DFT results

At the DFT-PBEsol level, IrNi4Ag (space group No. 156) shows an average volume per atom of 12.3 Å³/atom.

According to DFT-PBEsol, Cu4NiSi2S7 (space group No. 5) (P = 1.5 GPa) has an average volume per atom of 16.7 Å³/atom. Measurements on Cu4NiSi2S7 (C2) at ambient pressure find a volume of 17.69 Å³/atom (diffraction).

At the DFT-PBEsol level, YVS4 (space group No. 88) shows a heat of formation of -1.17 eV/atom.

At the DFT-r2SCAN level, NaMnSb2 (space group P4/nmm) (remark: doubtful) shows a c lattice constant of 11.95 Å.

At the SevenNet-0 (machine-learned potential) level, MgCrFe2B4 (space group Pmmm) shows a heat of formation of -0.43 eV/atom.

According to DFT-HSE06, Mn2CoSn (space group No. 216) (P = 20 GPa) (remark: doubtful) has a calculated bandgap of 0.00 eV.

According to DFT (LDA), IrPtNiSi3 (space group No. 25) (remark: doubtful: it includes the strain energy of another functional's geometry) has a heat of formation of -0.42 eV/atom.

According to r²SCAN+D3(BJ), C7H5IO2 (space group No. 4) (P = 1.5 GPa) has a longest H bond length in the first coordination shell of 1.085 Å and a change in cell volume of -8.667 %.

At the DFT-PBEsol level, Fe3Se (space group Cmcm) shows a bulk modulus B of 147 GPa.

At the DFT-HSE06 level, CsLaCdSe3 (space group No. 63) shows an average volume per atom of 34.9 Å³/atom.

According to DFT-PBEsol, SbTe (space group No. 225) (same cell size and shape as AsTe) has a calculated bandgap of 0.00 eV.

According to DFT (LDA), Fe3Ge2 (space group R-3m) (spins 120° order) has a magnetic moment per atom of 0.00 Bohr magnetons per atom. As measured, Fe1.5Ge (alloy, Ni2In type, P63/mmc) has a saturation moment per atom of 0.84 μB.

According to DFT-PBEsol, mercury oxide (space group No. 221) (same cell size and shape as CdO) has a DOS within ~0.2 eV of E_F of 0.499 states/eV per atom and a mean Fermi speed of 2.057 10⁵ m/s.

According to PBEsol+D3(BJ), C22H12S2 (space group No. 4) has an average electron effective mass of 2.10 m_0.

According to HSEsol, K3Au2Br5 (space group No. 139) has a calculated minimum direct energy gap of 2.212 eV.

According to DFT-r2SCAN, W5TaNi2 (space group No. 115) has a ρ_calc of 17.01 g/cm^3, a ⟨d_NN⟩ of 2.528 Å, an a of 4.912 Å, a c lattice constant of 4.926 Å and a mean distance between the tantalum site and the 14 closest atoms of 2.861 Å.

At the PET-OMat-S (machine-learned potential) level, CdZnS2 (space group P-4m2) (+1.6% biaxial strain in the (110) plane, other dimensions held) shows a strain energy of 4.642 meV atom⁻¹ and a mean in-plane stress (negative in compression) of 1.961 GPa.

According to vdW-DF-cx, MnIn12 (space group No. 204) has a magnetic moment per atom of 0.27 Bohr magnetons per atom.

According to r²SCAN+D3(BJ), BiAs2Te3 (space group No. 164) (+2.4% shear deformation between [1-100] and [0001]) has a strain energy of 1.687 meV atom⁻¹ and a shear stress τ of 0.791 GPa.

According to PET-OMat-S (machine-learned potential), AgCd2AlSe4 (space group No. 1) (P1 ordering, 58% unlike pairs) has a modulus of rigidity (Hill average) of 14.66 GPa, an E_Hill of 39.17 GPa, an ω_max(Γ) of the simulation cell of 351.2 cm⁻¹, a total-energy difference E − E(ordered Cm) of -10.67 meV atom⁻¹, a ν_VRH of 0.337 and a longitudinal acoustic velocity (polycrystalline average) of 3.423 km s⁻¹.

At the MACE-MPA-0 (machine-learned potential) level, Mg2Zn2SeTe3 (space group P-4m2) shows a heat of formation of -0.72 eV/atom.

At the revTPSS level, YLuAl2O6 (space group No. 164) (+1% uniaxial deformation along [1-100]) shows a calculated minimum direct energy gap of 3.946 eV.

At the DFT-r2SCAN level, Y4PdCu2Zn (space group No. 166) shows an a of 4.945 Å, a c lattice constant of 24.25 Å, a ρ_calc of 6.348 g/cm^3 and a ⟨d_NN⟩ of 2.992 Å.

At the evGW@r²SCAN level, Ca2MnSe3 (space group Cmcm) (spins alternating (001) planes) shows a calculated minimum direct energy gap of 4.019 eV.